Calculated properties

At the r2SCAN+D3(BJ) level, a two-dimensional crystal of InGaS<sub>2</sub> (two layers, turned 180°, S over In) shows a binding energy of the two layers of 0.257 J/m².
At the r2SCAN meta-GGA level, Y<sub>6</sub>AlGaC<sub>2</sub> (R-3m) (2 + 2 superlattice) shows a calculated band gap of 0.0 eV.
At the GGA-PBE level, FeSeS (Pmn2<sub>1</sub>) shows a calculated band gap of 0.6 eV.
Measurements on Au (Fm-3m) find a volume of 16.88 Å³/atom (293 K, diffraction). According to MACE-MPA-0 (machine-learned potential), fcc gold has a volume of 18 Å³ per atom.
At the GGA-PBEsol level, TaMo<sub>2</sub> (Fmmm) shows an energy of formation of -0.1 eV per atom.
According to GW (G0W0 from PBE), Sc2AlGaN4 (P3m1) (1 + 1 superlattice) has a calculated band gap of 3.6 eV.
According to GGA-PBE, CdAg (P-6m2) (1 + 1 superlattice) has a density of 9.333 g/cm³, a mean distance to the nearest neighbour of 2.981 Å, a lattice constant a of 3.074 Å, a lattice constant c of 4.789 Å, a mean distance from Cd to its 12 nearest neighbours of 3.027 Å and a mean distance from Ag to its 12 nearest neighbours of 3.027 Å.
When SrTl2 (P63/mmc) is measured, the volume is 30.53 Å³/atom (diffraction). At the PET-OMat-S (machine-learned potential) level, SrTl<sub>2</sub> (P6<sub>3</sub>/mmc) shows a volume of 33 Å³ per atom.
According to PBE+D3(BJ), a sheet of PtSe2 (two layers, turned 180°, Se over a deeper Se) has a lattice constant a of 3.718 Å, a mean distance to the nearest neighbour of 2.517 Å, a height between the outermost atoms of 7.930 Å and a spacing of the two layers' centres of 5.294 Å.
At the MS2 level, Cd<sub>2</sub>SeTe (P3m1) shows a volume of 32 Å³ per atom.
When Lu (P63/mmc) is measured, the volume is 29.69 Å³/atom (diffraction). At the r2SCAN+rVV10 level, Lu (P63/mmc) shows a volume of 29 Å³ per atom.
According to PET-OMAD-S (machine-learned potential), InBN2 (P3m1) (remark: doubtful: the cell is unstable against strain in DFT) has an elastic constant C11 of 104.5 GPa, an elastic constant C12 of 244.0 GPa, an elastic constant C13 of 110.1 GPa, an elastic constant C33 of 546.0 GPa and an elastic constant C44 of 62.23 GPa.
At the vdW-DF2 level, a two-dimensional crystal of HfSeTe (two layers, parallel, Te over Te) (remark: doubtful) shows an electron affinity of 5.0 eV.
According to PET-OMat-S (machine-learned potential), Ru<sub>2</sub>Co<sub>3</sub>Ni<sub>3</sub> (P-4m2) has a shear modulus (Hill average) of 93.34 GPa, a Young's modulus (Hill average) of 237.1 GPa, an elastic constant C11 of 240.0 GPa, an elastic constant C12 of 129.1 GPa, an elastic constant C13 of 139.8 GPa and an elastic constant C33 of 252.8 GPa.
According to PET-OMat-S (machine-learned potential), Cd<sub>2</sub>MgZnTe<sub>4</sub> (I-4) (1 + 1 superlattice) has a bulk modulus of 36 GPa.
At the r2SCAN meta-GGA level, VMoN<sub>2</sub> (P-3m1) shows a calculated band gap of 0.0 eV.